GGA-PBEsol run on tetragonal TiW4Ru5 [P4/mmm], constrained to the TiNb4Ru5 lattice (remark: doubtful) finished: average DOS within approximately ±0.2 eV of the Fermi level = 1.203 states/eV per atom
GLLB-SC run on orthorhombic HfSiO4 [Cmmm] finished: me* = 0.60 mₑ
PET-MAD-S 1.6+D3(BJ) (machine-learned potential) run on trigonal Te [P3121] finished: lowest zone-center optical phonon frequency (negative if imaginary) = 86.13 cm⁻¹
HSE run on monoclinic AlTaO4 [Pc], constrained to the ScTaO4 lattice finished: theoretical energy band gap = 4.54 eV
r²SCAN run on Sb, 2D sheet (remark: doubtful: it relaxed to a cell whose proportions differ from the given one's by over 8%) finished: CBM depth below vacuum = 3.70 eV
PET-OMat-S (machine-learned potential) run on rosiaite (PbSb2O6), (10-10) plane strained biaxially by +0.8% finished: strain energy Es = 0.905 meV per atom, average of the two in-plane principal stresses (tension taken as positive) = 1.180 GPa
GGA-PBEsol run on hexagonal PdCo2RuGe2 [P-6m2], P = 5 GPa finished: average DOS within approximately ±0.2 eV of the Fermi level = 1.189 states/eV per atom, spin polarisation near the Fermi level = -43.57 %, largest atomic spin magnetic moment = 0.888 μB
GW (G0W0@PBE) run on monoclinic Mo4S7Se [Pm], +2.25% axial strain in the [010] direction finished: theoretical energy band gap = 1.09 eV
GGA-PBEsol run on cubic Rb2TlScCl6 [Fm-3m] finished: mean atomic volume = 32.2 Å^3/atom
PBE+D3(BJ) run on pyrite-type RuS2 finished: lattice parameter a = 5.593 Å, ρ = 6.270 g/cm3, average nearest-neighbor distance = 2.241 Å, minimum distance from Ru to any other atom = 2.342 Å [observed: a = 5.58 Å (pyrite), density = 6.248 g/cm³ (pyrite, 298 K, X-ray diffraction)]
WC run on Mg2Si [Fm-3m] finished: GH = 46.23 GPa, Young's modulus (Voigt–Reuss–Hill average) = 108.8 GPa, elastic tensor component C11 = 118.8 GPa, elastic tensor component C12 = 24.60 GPa, elastic tensor component C44 = 45.65 GPa, νH = 0.176 [observed: shear modulus = 47.6 GPa (Voigt average from measured stiffnesses), Young's modulus = 120 GPa (antifluorite), C11 = 121 GPa (single crystal, 298 K, adiabatic), C12 = 22 GPa, C44 = 46.4 GPa, Poisson's ratio = 0.18]
GGA-PBE run on CeZrNi4 [F-43m] (remark: doubtful: it includes the strain energy of another functional's geometry) finished: E_form = -0.33 eV atom⁻¹
GGA-PBEsol run on trigonal SnGeSi2O8 [P321], P321-ordered, unlike-pair fraction 100% finished: mean atomic volume = 18.2 Å^3/atom
RPBE+D3 run on Sb3GaSe4Te2, sheet, +1.5% biaxial strain in its plane (remark: doubtful) finished: CBM depth below vacuum = 4.32 eV
SevenNet-l3i5 (machine-learned potential) run on rhombohedral GaBAsSb [R3m] finished: E_form = 0.10 eV atom⁻¹
GGA-PBE run on MoSTe, sheet finished: theoretical energy band gap = 1.02 eV
GGA-PBEsol run on tetragonal Hf2Ag [I4/mmm] finished: mean atomic volume = 19.8 Å^3/atom
GGA-PBE run on zinc-blende AlP [F-43m] finished: lattice parameter a = 5.506 Å, ρ = 2.307 g/cm3, average nearest-neighbor distance = 2.384 Å, shortest Al–X distance (X in the first shell) = 2.384 Å, longest Al bond length in the first coordination shell = 2.384 Å [observed: a = 5.451 Å (cubic), density = 2.42 g/cm³]
GGA-PBE run on hexagonal Nb3Te4 [P63/m], (0001) plane strained biaxially by +1.5% finished: mean atomic volume = 26.7 Å^3/atom [observed: unstrained Nb3Te4 (P63/m): volume = 25.69 Å³/atom (diffraction)]
GFN1-xTB (tight binding) run on trigonal GeSiC2 [P3m1], (11-20) plane strained biaxially by +1.2% finished: theoretical smallest direct gap = 3.508 eV
r²SCAN run on monoclinic TiSiN2O [Cc], (010) plane strained biaxially by -1.2% finished: strain energy Es = 2.515 meV per atom, average of the two in-plane principal stresses (tension taken as positive) = -2.099 GPa
GGA-PBEsol run on orthorhombic W2Rh3Co3 [Amm2] finished: average DOS within approximately ±0.2 eV of the Fermi level = 0.666 states/eV per atom, spin polarisation near the Fermi level = -7.58 %, largest atomic spin magnetic moment = 0.572 μB
DFT-LDA run on anti-K2NiF4-type Ca4Bi2O (remark: without LO-TO splitting) finished: highest-frequency Γ mode without LO–TO splitting = 352 cm⁻¹
GGA-PBE run on W2MoSi6 [C222] finished: longest Mo bond length in the first coordination shell = 2.697 Å
PET-MAD-S 1.6 (machine-learned potential) run on Ga6N5P [Cm], +2% biaxial strain in the (001) plane finished: mean atomic volume = 12.9 Å^3/atom
r²SCAN run on orthorhombic HfZr3Ti2N6 [Amm2], (001) plane strained biaxially by +1.5% finished: average DOS within approximately ±0.4 eV of the Fermi level = 0.370 states/eV per atom, strain energy Es = 8.893 meV per atom, average of the two in-plane principal stresses (tension taken as positive) = 8.661 GPa
MACE-MPA-0 (machine-learned potential) run on trigonal MgZn2Se3 [P3m1] finished: mean atomic volume = 24.9 Å^3/atom
PET-MAD-S 1.6 (machine-learned potential) run on orthorhombic TaNbSb2 [Imm2] finished: GH = 54.38 GPa, Young's modulus (Voigt–Reuss–Hill average) = 141.7 GPa, νH = 0.302, polycrystalline longitudinal sound velocity = 4.374 km/s, S-wave velocity of the polycrystalline material = 2.328 km/s, Debye temperature from elastic constants = 278.9 K
PET-OMAD-S (machine-learned potential) run on Mn5Si3-type Ta5Si3, (0001) plane strained biaxially by +1% finished: mean atomic volume = 16.0 Å^3/atom [observed: unstrained Ta5Si3 (I4/mcm): volume = 15.76 Å³/atom (diffraction)]
GGA-PBEsol run on 27R-SiC [R3m], -0.8% uniaxial strain along [11-20] finished: lattice parameter a = 3.076 Å, lattice parameter c = 68.03 Å, ρ = 3.241 g/cm3, average nearest-neighbor distance = 1.878 Å, shortest C–X distance (X in the first shell) = 1.877 Å, longest C bond length in the first coordination shell = 1.893 Å [observed: unstrained SiC (27R, R3m): a = 3.073, c = 67.86 Å, density = 3.21 g/cm³]
GGA-PBEsol run on tetragonal PdNi2Si6 [I4/mmm], P = 4.5 GPa finished: lattice parameter a = 3.794 Å, lattice parameter c = 16.98 Å, ρ = 5.330 g/cm3, average nearest-neighbor distance = 2.338 Å
r2SCAN+rVV10 run on rhombohedral Hf2Zr3O10 [R-3m] (remark: doubtful: it includes the strain energy of another functional's geometry) finished: E_form = -3.85 eV atom⁻¹